Computed values

crystal  space group  case  theory  remark  result  measured
CdI2-type NiO$_2$  -  under uniaxial strain of +0.75% in the [1$\bar{1}$00] direction  PET-MAD-S 1.6+D3(BJ) (machine-learned potential)  -  cell volume per atom 10.0 Å³ per atom  -
Li2O  P42/mnm  -  HSE12s  -  calculated minimum direct band gap 5.490 eV  -
Ge$_2$Se  Cmcm, No. 63  P = 2 GPa  DFT (LDA)  -  density of states N(E) averaged over approximately E$_F$ ± 0.2 eV 0.068 states/eV per atom  -
TaRh2B4  Immm  -  DFT-PBEsol  -  density of states N(E) averaged over approximately E$_F$ ± 0.2 eV 0.218 states/eV per atom  -
tetragonal CsSrCl$_3$  -  -  DFT (r2SCAN)  -  frequency of the lowest Γ-point optical mode (negative values denote imaginary frequencies) 10.85 cm^-1; ⟨ε$_∞$⟩ 2.484; long-wavelength index of refraction (isotropic average) 1.576; signed birefringence (n$_ε$ − n$_ω$) 0.012  -
TiSi$_3$C$_4$  Pmm2, No. 25  (001) biaxial strain, ε = +0.5%  MS1  -  cell volume per atom 11.2 Å³ per atom  -
WN  Pm$\bar{3}$m, No. 221  (001) biaxial strain, ε = -1%  rev-vdW-DF2  -  density of states N(E) averaged over approximately E$_F$ ± 0.2 eV 0.278 states/eV per atom; strain energy E$_s$ 6.671 meV/atom; ⟨σ$_∥$⟩ (tension positive) -9.598 GPa  -
HfNiAs  P63/mmc  -  PET-OMat-S (machine-learned potential)  without LO-TO splitting  top zone-centre optical mode 331 cm^-1  -
CuHg$_2$AlS$_4$  I$\bar{4}$2m, No. 121  -  r²SCAN+SOC  -  cell volume per atom 21.8 Å³ per atom  -
Cd5SSe2Te2  R3m  -  HSE12s+SOC  -  calculated E$_g$ 0.00 eV  -
BaZn5  P6/mmm  -  DFT (r2SCAN)  -  calculated E$_g$ 0.00 eV  -
Mg$_2$Cd$_4$SeS$_3$Te$_2$  P1, No. 1  -  PET-OMAD-S (machine-learned potential)  -  polycrystalline shear wave velocity 1.776 km/s; θ$_D$ from the mean sound velocity 197.1 K  -
Ga$_2$BiAsO$_8$  Cmmm, No. 65  -  BEEF-vdW  doubtful: differences from other cells or methods may come from unequal k-meshes, smearings or other settings; without LO-TO splitting  top zone-centre optical mode 710 cm^-1  -
ZnN$_6$  P2$_1$/c, No. 14  under uniaxial strain of -1.5% in the [010] direction  rVV10  -  frequency of the lowest Γ-point optical mode (negative values denote imaginary frequencies) 32.64 cm^-1  -
La$_3$RuSb  Pm$\bar{3}$m, No. 221  -  DFT (r2SCAN)  -  calculated E$_g$ 0.00 eV  -
α-ZnP$_2$  -  under uniaxial strain of -0.75% in the [001] direction  DFT-PBEsol  -  calculated minimum direct band gap 1.387 eV  unstrained ZnP2 (P43212): smallest direct gap = 2.46 eV (at an unstated temperature)